Calculated properties

Crystal & Space group & expt. & Functional & E_form [eV atom⁻¹] \\
\hline
CsMn₂Sb₂ & I4/mmm & - & DFT (PBE) & -0.10 \\
CsCu3O2 & P-3m1 & - & r2SCAN+rVV10 & -0.81 \\
W₄MnB₃ & I4/mcm & - & DFT (r2SCAN) & -0.36 \\
MnBe₃ & P4/mmm & - & DFT (r2SCAN) & -0.11 \\
Tl₂V₂Cl₅F & P4/mmm & - & r2SCAN+U & -1.63 \\
VTeS & P2₁/m & - & DFT (r2SCAN) & -0.79 \\
Ti₂H₃ & P4̄m2 & TiH1.5 (alloy, Fm-3m): formation enthalpy = -0.4079 eV/atom (reaction calorimetry with H2 gas at 323 K) & DFT (PBE) & -0.44 \\
Li₄Sc₂MgB₂ & P6̄m2 & - & DFT (r2SCAN) & -0.26 \\
K₂SbCl₆ & P1̄ & - & HSEsol & -1.43 \\
C₈H₁₀O₂S₂ & P1 & - & r2SCAN+D4 & -0.19 \\
MnCo₂ & Fd3̄m & - & DFT (PBE) & 0.09 \\
Hg2Ti5O12 & C2 & - & DFT (PBE) & -2.36 \\